DFT results

cubic strontium germanate was studied in PBE+D3, where its mean atomic volume equals 11 Å³ per atom. In the lab, SrGeO3 (C2/c) shows a volume of 15.91 Å³/atom (293 K, diffraction).
Within HSEsol, γ-copper(I) bromide is found to have a mean atomic volume of 22 Å³ per atom. In experiments on it, the volume is 23.03 Å³/atom (diffraction).
Within r²SCAN+D3, alpha′-V2NaO5 is found to have a mean atomic volume of 12 Å³ per atom. Experimentally, V2NaO5 (Pmmn) has a volume of 12.25 Å³/atom (295 K, diffraction).
Within PBE, cubic perovskite calcium titanate is found to have a mean atomic volume of 12 Å³ per atom. In the lab, CaTiO3 (Pnma) shows a volume of 11.18 Å³/atom (diffraction).
Within AM05, orthorhombic chromium monoboride is found to have a mean atomic volume of 8 Å³ per atom. Experimentally, CrB (Cmcm) has a volume of 8.50 Å³/atom (diffraction).
Within HSE06, HgF2 [Fm-3m] is found to have a mean atomic volume of 14 Å³ per atom. As measured, HgF2 (Fm-3m) has a volume of 14.17 Å³/atom (diffraction).
In2BP3O12 [P63/m, hexagonal] was studied in rVV10, where its mean atomic volume equals 13 Å³ per atom. In the lab, it shows a volume of 12.42 Å³/atom (293 K, diffraction).
sinoite (disilicon dinitride oxide) was studied in revPBE, where its mean atomic volume equals 12 Å³ per atom. In the lab, Si2ON2 (Cmc21) shows a volume of 11.76 Å³/atom (diffraction).
tetragonal Mo5Si3 [I4/mcm] was studied in MACE-MPA-0 (a learned potential that was trained on PBE), at its own relaxed structure and not DFT's, where its mean atomic volume equals 14 Å³ per atom. Measurements on Mo5Si3 (I4/mcm) find a volume of 14.17 Å³/atom (diffraction).
Within PBEsol, potassium peroxide (K2O2) [Cmce, orthorhombic] is found to have a mean atomic volume of 18 Å³ per atom. When it is measured, the volume is 19.10 Å³/atom (diffraction).
In3Lu5 [P63/mcm, hexagonal] was studied in AM05, where its mean atomic volume equals 26 Å³ per atom.
Within HSE06, wurtzite gallium nitride [P63mc, hexagonal] is found to have a mean atomic volume of 11 Å³ per atom. Experimentally, it has a volume of 11.52 Å³/atom (diffraction).
Within r²SCAN+U, at 300 K with vibrations, V6BaO11 [P63/mmc, hexagonal] is found to have a mean atomic volume of 11 Å³ per atom.
Ti4AlN3 [P63/mmc, hexagonal] was studied in OFR2, where its mean atomic volume equals 11 Å³ per atom. Measurements on it find a volume of 11.33 Å³/atom (diffraction).
cubic spinel cadmium chromite was studied in r²SCAN0, where its mean atomic volume equals 11 Å³ per atom. In experiments on it, the volume is 11.34 Å³/atom (diffraction).
scheelite-type barium molybdate was studied in PBE+D3, where its mean atomic volume equals 17 Å³ per atom. As measured, BaMoO4 (I41/a) has a volume of 16.67 Å³/atom (298 K, diffraction).
Within HSE06+D3, Bi7O5F11 [C2, monoclinic] is found to have a mean atomic volume of 15 Å³ per atom. When it is measured, the volume is 14.85 Å³/atom (293 K, diffraction).
barium zinc fluoride (BaZnF4) [Cmc21, orthorhombic] was studied in RPBE, where its mean atomic volume equals 17 Å³ per atom. In the lab, it shows a volume of 14.72 Å³/atom (113 K, diffraction).
Within revPBE, AuYGe [P63mc, hexagonal] is found to have a mean atomic volume of 22 Å³ per atom. When AuYGe (P63mc) is measured, the volume is 20.52 Å³/atom (diffraction).
rock-salt lanthanum monosulfide was studied in PBE0, where its mean atomic volume equals 25 Å³ per atom. Experiment gives it a volume of 24.24 Å³/atom (diffraction).
Within PBEsol, aluminum chloride (AlCl3) [C2/m, monoclinic] is found to have a mean atomic volume of 24 Å³ per atom. Experiment gives it a volume of 22.09 Å³/atom (diffraction).
MgCu2-type Pt2Nd was studied in BEEF-vdW, where its mean atomic volume equals 20 Å³ per atom. Experimentally, Pt2Nd (Fd-3m) has a volume of 18.98 Å³/atom (diffraction).
B2 RuZr [Pm-3m, cubic] was studied in rev-vdW-DF2, where its mean atomic volume equals 17 Å³ per atom. When RuZr (Pm-3m) is measured, the volume is 17.21 Å³/atom (diffraction).
TlAsS2 [P21/c, monoclinic] was studied in revPBE (remark: it relaxed far from the starting structure), where its mean atomic volume equals 37 Å³ per atom. Experimentally, TlAsS2 (P21/c) has a volume of 25.76 Å³/atom (diffraction).
Within LAK, α-SnSe [Pnma] is found to have a mean atomic volume of 32 Å³ per atom. In experiments on SnSe (Fm-3m), the volume is 27.27 Å³/atom (diffraction).
Within revPBE, Sr4V2O4(Se2O5)(SeO3)4 [Fdd2] (remark: it relaxed far from the starting structure) is found to have a mean atomic volume of 17 Å³ per atom. As measured, it has a volume of 14.90 Å³/atom (296 K, diffraction).
calcium fluoride (CaF2) [Fm-3m, cubic] was studied in r²SCAN+D3, where its mean atomic volume equals 13 Å³ per atom. In experiments on it, the volume is 13.59 Å³/atom (298 K, diffraction).
PdAg2O2 [Immm, orthorhombic] was studied in PBE+D3, where its mean atomic volume equals 14 Å³ per atom. Experimentally, it has a volume of 13.56 Å³/atom (diffraction).
Within BLYP, alpha-pentatantalum trisilicide is found to have a mean atomic volume of 17 Å³ per atom. When it is measured, the volume is 15.44 Å³/atom (diffraction).
Within r²SCAN+D3, α-lanthanum sulfide is found to have a mean atomic volume of 25 Å³ per atom. Measurements on it find a volume of 25.78 Å³/atom (diffraction).
pyrite-type ruthenium disulfide [Pa-3, cubic] was studied in rev-vdW-DF2, where its mean atomic volume equals 15 Å³ per atom. Experimentally, it has a volume of 14.72 Å³/atom (diffraction).
Within HSEsol, NaCl-type samarium monotelluride (4f electrons in the valence) is found to have a mean atomic volume of 35 Å³ per atom.